Calculated properties

According to PET-MAD-S 1.6 (machine-learned potential), the (100) α-WP2 surface (3.7 Å thick film) has a surface energy σ of 1.5 J m⁻².

At the LAK level, Va(Rh)[0] in fcc Rh (27 atoms/cell) shows an electronic DOS in a window of about ±0.4 eV centered on the Fermi energy of 1.368 states/eV per atom.

According to MACE-MPA-0 (machine-learned potential), Va(Mg)[0] (site 3 of 3) in Mg6CdZnO8 [No. 123] (32-atom simulation cell, with respect to the elemental phases) has an E_form of 5.5 eV.

According to PBEsol, an isolated sheet of WMoTe4 [No. 12] (1L) has an ionisation energy of 4.7 eV.

At the PBE+D3(BJ) level, the (100) Ca2Au2Pb surface [No. 127] (7.8 Å thick film) (remark: doubtful) shows an electronic DOS in a window of about ±0.2 eV centered on the Fermi energy of 0.566 states/eV per atom.

At the AM05 level, a sheet of ZnPbO2 (remark: doubtful) shows an ionisation energy of 3.5 eV.

At the PBEsol level, the (100) surface of YRu2Si2 [I4/mmm] (4.1 Å film) shows an average nearest-neighbour interatomic distance of 2.461 angstrom, a height difference between the highest and lowest nuclei in the film of 2.211 angstrom and a min. internuclear distance of 2.343 angstrom.

At the PBE+D3(BJ) level, 2H-TaS2 shows a lattice constant a of 3.301 angstrom, a c lattice constant of 11.71 angstrom, a crystal density of 7.364 g/cm³, an average nearest-neighbour interatomic distance of 2.468 angstrom and an average interlayer distance d of 5.858 angstrom. As measured, it has a = 3.34 Å (2H) and a density of 6.86 g/cm³ (hexagonal).

At the PBEsol level, the (100) Sc3CoC4 surface [No. 71] (3.4 Å thick film) shows a computed electronic band gap of 0.0 eV. In the lab, bulk Sc3CoC4 (Immm) shows a band gap of 0 eV (a metal, no gap).

According to revPBE, Mn(Ni)[0] in MnNiF4 [No. 65] (24 atoms/cell) has a total spin moment per cell of 9 Bohr magnetons and a largest local magnetic moment (spin contribution) of 4.562 Bohr magnetons.

At the PET-OMAD-S (machine-learned potential) level, Zr3Ta2C5 [No. 166] (remark: without LO-TO splitting) shows a maximum zone-center phonon frequency (no LO-TO splitting) of 670 cm^-1.

At the WC level, the (010) GaAl2P3 surface [No. 44] (5.8 Å thick film) shows an ionisation energy of 5.5 eV.

At the PBE level, CuInSe2 [R3m] shows a volume per atom of 26 Å³ per atom. Measurements on CuInSe2 (I-42d) find a volume of 24.30 Å³/atom (293 K, diffraction).

According to MS2, an isolated sheet of TaWS4 [No. 8] (layer count 2) has a work function Φ of 5.8 eV.

According to r2SCAN, the (010) surface of PbTe [P63/mmc] (15.5 Å film) has a CBM depth below vacuum of 4.1 eV. In the lab, PbTe (Fm-3m) shows an electron affinity of 4.6 eV (photoemission).

At the RPBE level, WMo2Si6 [Immm] shows an electronic DOS in a window of about ±0.2 eV centered on the Fermi energy of 0.083 states/eV per atom.

According to LDA, the (001) alpha-cristobalite SiO2 surface [No. 92] (7.1 Å thick film) has an ionisation energy of 8.4 eV. Experimentally, SiO2 (amorphous) has an ionisation energy of 9.4 eV.

At the PBEsol level, Mg(In) in D019 Ti3In (sublattice concentration 1/6) shows a ΔE_sub of 1.4 eV.

According to PBE+D3(BJ), Va(N)[0] (site 2 of 2) in Ge4N4OS [No. 8] (30 atoms/cell) has a total spin moment per cell of 1 Bohr magnetons and a largest local magnetic moment (spin contribution) of 0.331 Bohr magnetons.

According to PBE, the (110) surface of MoSi2-type Ti2Zn [I4/mmm] (8.5 Å film) has a work function Φ of 4.2 eV.

At the PET-OMat-S+D3(BJ) (machine-learned potential) level, As4S3Se3 [No. 8] shows a lowest ω_opt(Γ) (< 0 if imaginary) of 54.58 cm^-1.

According to r2SCAN, a substitutional Zn impurity at the B site in trigonal Al3As2BP2 [#156] (substitution level 1/4) has a lattice constant a of 3.813 angstrom, a c lattice constant of 12.66 angstrom, a mean distance between the dopant and the closest atom of 2.296 angstrom and an atomic volume change ΔΩ/Ω_0 of 2.463 %.

According to PET-OMat-S (machine-learned potential), Co5Pd3N2 [No. 139] (remark: doubtful: the cell and its end members may not have kept one structure) has a Co4N–Pd4N mixing energy (Pm-3m endmembers as reference) of -60.56 meV atom⁻¹.

According to rVV10, Se substituting for Te in B2CTe [R3m] (1 in 7) (remark: doubtful) has a ΔE_sub of -2.0 eV.

At the PBE+D3(BJ) level, a sheet of HfSn3S4Se4 [Pm] (2 layers) shows a cleaving energy of 0.4 J m⁻².

At the PBEsol level, the (100) Au4NI surface [No. 119] (7.2 Å thick film) shows a surface energy σ of 0.1 J m⁻².

At the LDA level, Va(Te)[0] in PtSeTe [No. 156] (27 atoms/cell) (remark: doubtful) shows an electronic DOS in a window of about ±0.4 eV centered on the Fermi energy of 0.415 states/eV per atom.

At the PBEsol level, BaCuInH6 [No. 216] shows a volume per atom of 13 Å³ per atom.

According to PBEsol, lonsdaleite Ge (biaxially strained by +1.5% in the (0001) plane) has a lattice constant a of 4.068 angstrom and a c lattice constant of 6.570 angstrom. Measurements on Ge (P63/mmc) find a = 3.986, c = 6.577 Å (nanostructure, synchrotron X-ray diffraction).

At the PBE level, a neutral Sc vacancy in AgScS2 [R3m] (28-atom cell, from the pure elements) shows an E_form of 7.4 eV.

According to PBEsol, a neutral Nb-on-Hf antisite (site 2 of 2) in Hf3Nb2CN4 [R-3m] (40-atom cell) has an average outward movement of the atoms coordinating the defect site of 0.030 angstrom and a largest displacement of a host atom of 0.065 angstrom.

At the PBEsol level, Sn2Pb6Se5Te2S [No. 6] shows an E_f of -0.5 eV per atom.